1. GeSiCSn (Pmn21, orthorhombic): PBEsol volume 18.2 Å3/atom
2. wurtzite ZnS (P63mc): LDA+U calculated band gap 2.41 eV; vs experiment: band gap = 3.87 eV
3. WMo3Se2Te6 (P3m1), -1.5% uniaxial strain along [1-100]: rev-vdW-DF2 cell length a 3.440 angstrom, lattice constant c 27.68 angstrom, ρ 8.092 g/cm3, average nearest-neighbour interatomic distance 2.662 angstrom, minimum distance from Te to its nearest neighbors 2.710 angstrom, longest Te–neighbour distance in the first coordination sphere 2.731 angstrom
4. NiTi (P4/mmm, tetragonal): PBE ρ 6.563 g/cm3, average nearest-neighbour interatomic distance 2.624 angstrom, cell length a 2.795 angstrom, lattice constant c 3.451 angstrom, shortest interatomic distance involving Ni 2.624 angstrom; vs experiment: NiTi (β, Pm-3m): density = 6.5 g/cm³
5. LiLaW2Se8 (I-4): PBEsol hole effective mass mh* harmonically averaged over directions 0.895 m0
6. RuCo2NiSi8 (Cmmm), at 2.5 GPa: GFN1-xTB (tight binding) volume 14.5 Å3/atom
7. NbZrC (P3m1): SevenNet-l3i5 (machine-learned potential) elastic constant C44 42.97 GPa, isotropic Poisson ratio (VRH) 0.314, longitudinal wave speed cL in a polycrystal 5.854 km s⁻¹, transverse acoustic velocity vT in polycrystalline form 3.051 km s⁻¹, ΘD (elastic) 404.8 K
8. InSe (R3m, rhombohedral), +1.5% biaxial strain in the (0001) plane, other dimensions held: B3LYP calculated minimum direct band gap 1.012 eV; vs experiment: unstrained InSe (rhombohedral, R3m): smallest direct gap = 1.35 eV
9. GaAl2As3 (Imm2, orthorhombic), at 4.5 GPa: PET-OMAD-S+D3(BJ) (machine-learned potential) volume 21.0 Å3/atom
10. Be5Fe2Al4 (C2/m, monoclinic), -1.2% biaxial strain in the (001) plane: SevenNet-l3i5 (machine-learned potential) strain-induced change in total energy 2.493 meV/atom, mean biaxial stress (tension positive) -3.000 GPa
11. tetragonal BaTiO3 (P4mm), +3% biaxial strain in the (110) plane: rigid-ion Morse (force field) (remark: doubtful; without LO-TO splitting) top zone-centre optical mode 638 cm^-1; vs experiment: unstrained BaTiO3 (tetragonal perovskite, P4mm): highest zone-centre phonon = 520 cm⁻¹ (powder, 300 K, Raman spectroscopy)
12. m-HfO2, +2.4% uniaxial strain along [010], other dimensions held: PBE average nearest-neighbour interatomic distance 2.106 angstrom, minimum distance from Hf to its nearest neighbors 2.072 angstrom, longest Hf–neighbour distance in the first coordination sphere 2.327 angstrom